{"formula": "MnNi5", "sg": "Cmmm", "xc": "HSE06 hybrid DFT", "N(E) within ~0.2 eV of E_F [states/eV per atom]": 0.291, "DOS spin polarization near E_F [%]": -24.87, "largest on-site spin moment [Bohr magnetons]": 4.001}
{"formula": "tetragonal Cd5ZnO6", "sg": "P-4m2", "xc": "r2SCAN+D3(BJ)", "atomic volume [Å³/atom]": 18.8}
{"formula": "BaPbWO6", "sg": "P312", "xc": "r2SCAN+rVV10", "electron effective mass [m_e]": 0.48}
{"formula": "Cd4ZnSTe4", "sg": "R3m", "xc": "PBEsol+D3", "calculated energy band gap [eV]": 0.41}
{"formula": "orthorhombic Pb3S2Se", "sg": "Immm", "xc": "DFT-LDA", "atomic volume [Å³/atom]": 25.4}
{"formula": "orthorhombic BiNO2F6", "sg": "Cmmm", "case": "at 1.5 gigapascals", "xc": "HSE06+D3", "remark": "doubtful: two programs disagree under rVV10", "length of lattice vector a [Å]": 6.922, "relative change in volume ΔV/V_0 [%]": -7.833}
{"formula": "AgTlTe", "sg": "P4/nmm", "xc": "r2SCAN meta-GGA", "atomic volume [Å³/atom]": 29.7, "expt.": "AgTlTe (Pnma): volume = 27.44 Å³/atom (diffraction)"}
{"formula": "Zn2AlBiO6", "sg": "R3", "xc": "MS-PBEl", "atomic volume [Å³/atom]": 11.2}
{"formula": "rhombohedral cesium tantalate", "sg": "R-3", "xc": "DFT (PBEsol)", "atomic volume [Å³/atom]": 17.7}
{"formula": "tetragonal diplatinum silicide", "sg": "I4/mmm", "case": "under biaxial strain of +1.2% in the (100) plane", "xc": "HSE06 hybrid DFT", "calculated energy band gap [eV]": 0.00}
{"formula": "rhombohedral Na2MoBr6", "sg": "R-3", "case": "-1.5% [11-20] uniaxial strain", "xc": "r2SCAN+rVV10", "remark": "without LO-TO splitting", "highest optical phonon frequency at Γ [1/cm]": 226}
{"formula": "orthorhombic TiCu", "sg": "Pmma", "xc": "r2SCAN meta-GGA", "remark": "doubtful: it relaxed to a cell whose proportions differ from the given one's by over 8%; without LO-TO splitting", "highest optical phonon frequency at Γ [1/cm]": 272}